Simulation summary

Within LDA, rock salt GaN (-1.5% isotropic strain within the (001) plane) is found to have an atomic volume of 9.1 Å³/atom. In experiments on unstrained GaN (P63mc), the volume is 11.52 Å³/atom (diffraction).
B2 AlCo was studied in revPBE, where its mean density of states in a window of roughly ±0.2 eV centred on EF equals 0.463 states/eV per atom and its average electron speed at the Fermi level equals 3.003 10⁵ m/s.
ZrCo2 (Fd-3m) was studied in PET-OMat-S (machine-learned potential), where its atomic volume equals 13.7 Å³/atom. Experiment gives it a volume of 13.89 Å³/atom (diffraction).
orthorhombic SnZnMgO₄ (Imma, no. 74) (+0.8% isotropic strain within the (001) plane) was studied in PBEsol, where its calculated Eg equals 0.88 eV.
3R-GaSe (-2% isotropic strain within the (0001) plane) was studied in optB88-vdW, where its atomic volume equals 25.3 Å³/atom. As measured, unstrained GaSe (P63/mmc) has a volume of 24.13 Å³/atom (diffraction).
tetragonal TeBr₂ (P4₂/mnm, no. 136) (P = 2 GPa) was studied in r2SCAN+D3(BJ), where its calculated minimum direct energy gap equals 1.042 eV.
Within PET-MAD-S 1.6 (machine-learned potential), In2GaP3 (Imm2) (remark: without LO-TO splitting) is found to have a maximum zone-center phonon frequency (no LO-TO splitting) of 358 cm^-1.
SiP2O7 (P63/m) (started as P63/m) was studied in PBE+D3(BJ), where its calculated minimum direct energy gap equals 5.719 eV.
rhombohedral Ti₄Hf₃N₇ (R3̄m, no. 166) (+0.8% isotropic strain within the (0001) plane) was studied in PBE, where its atomic volume equals 10.6 Å³/atom.
tetragonal MoWO₆ (P4/mmm, no. 123) (P = 4 GPa) was studied in r2SCAN, where its atomic volume equals 13.5 Å³/atom.
tetragonal ZnGeSn₂N₄ (I4̄, no. 82) (-0.8% isotropic strain within the (001) plane) was studied in CHGNet 0.3.0 (machine-learned potential), where its atomic volume equals 14.2 Å³/atom.
rhombohedral HfCdZnGeO₆ (R3, no. 146) (+1.5% isotropic strain within the (0001) plane) was studied in HSE06, where its calculated Eg equals 3.86 eV.
Within PBE, hexagonal Bi₂AuAgSr₂ (P6̄m2, no. 187) is found to have an atomic volume of 30.9 Å³/atom.
Within PBE, trigonal GaInN₂ (P3m1, no. 156) (+2.4% [11̄00] uniaxial strain, lateral dimensions fixed) is found to have an average nearest-neighbor distance of 2.045 angstrom, a shortest bond length from Ga to its first coordination sphere of 1.958 angstrom and a maximum first-shell Ga–neighbour separation r_max of 2.089 angstrom.
Within r2SCAN+rVV10, tetragonal WSe₃ (P4/nmm, no. 129) is found to have an atomic volume of 33.5 Å³/atom.
A sheet of InSe was studied in vdW-DF-C09 (remark: doubtful), where its directional harmonic mean hole mass ⟨1/mh*⟩⁻¹ equals 4.367 m_e.
monoclinic Pt₃PdS₃Te (Pm, no. 6) was studied in r2SCAN, where its atomic volume equals 20.6 Å³/atom.
monoclinic SnGa₄O₈ (C2/m, no. 12) was studied in RPBE, where its calculated minimum direct energy gap equals 2.317 eV.
Within PW91, rhombohedral Au₄C₃ (R3̄m, no. 166) (remark: doubtful: it includes the strain energy of another functional's geometry) is found to have a heat of formation of 1.63 eV/atom.
Within PBEsol, AlN (under uniaxial strain of +1% in the [112̄0] direction) (remark: without LO-TO splitting) is found to have a maximum zone-center phonon frequency (no LO-TO splitting) of 712 cm^-1. As measured, AlN (F-43m) has a highest zone-centre phonon of 646 cm⁻¹ (film, infrared spectroscopic ellipsometry).
trigonal Zn₃MgS₄ (P3m1, no. 156) was studied in SevenNet-0 (machine-learned potential), where its atomic volume equals 20.9 Å³/atom.
Within PBEsol, monoclinic Al₂Ga₂N₃As (Cm, no. 8) (+1% isotropic strain within the (010) plane) is found to have a mean density of states in a window of roughly ±0.2 eV centred on EF of 0.063 states/eV per atom.
Within CHGNet 0.3.0 (machine-learned potential), orthorhombic NiTiSi (+1.5% isotropic strain within the (001) plane) is found to have a strain energy per atom of 1.207 meV per atom and a mean in-plane normal stress in the tension-positive convention of 1.280 GPa.
monoclinic Y₄PO₄Cl (C2/m, no. 12) was studied in PBE, where its heat of formation equals -2.96 eV/atom.
orthorhombic Sb₄Se₃Te₃ (Pmn2₁, no. 31) (-0.5% isotropic strain within the (010) plane) was studied in PET-MAD-S 1.6+D3(BJ) (machine-learned potential), where its strain energy per atom equals 0.276 meV per atom and its mean in-plane normal stress in the tension-positive convention equals -0.275 GPa.
Within PBEsol, NiWO4 (P2/c) (-3.6% uniaxial strain along [001], other dimensions held) is found to have a magnetic moment of 0.33 μB per atom.
orthorhombic Al₂Fe₂Bi₂O₉ (Pbam, no. 55) was studied in PBE+U, where its magnetic moment equals 0.00 μB per atom.
Within r2SCAN, tetragonal Tl₂SiBrI₅ (I4mm, no. 107) (at the lattice parameters of Cs₂SiBrI₅) is found to have a calculated Eg of 0.74 eV.
Within LDA, delta-WN (+3% biaxial strain parallel to (0001), zero out-of-plane strain) (remark: doubtful: the k-mesh, or the interpolation on it, may be too coarse) is found to have a mean density of states in a window of roughly ±0.2 eV centred on EF of 0.525 states/eV per atom.
Within PBEsol, tetragonal FeHgBa₂S₄ (P4/mmm, no. 123) (-1% isotropic strain within the (110) plane) is found to have a DOS at EF of 0.305 states/eV per atom, a spin polarisation of the electronic states near the Fermi level of -74.30 %, a largest on-site spin moment of 2.695 μ_B, a strain energy per atom of 1.341 meV per atom and a mean in-plane normal stress in the tension-positive convention of -0.768 GPa.
monoclinic SnHfS₄ (P2₁/m, no. 11) was studied in PET-OMat-S (machine-learned potential), where its lowest ω_opt(Γ) (< 0 if imaginary) equals 34.53 cm^-1.
LiZrS2 (R3m) was studied in PBE, where its heat of formation equals -1.53 eV/atom.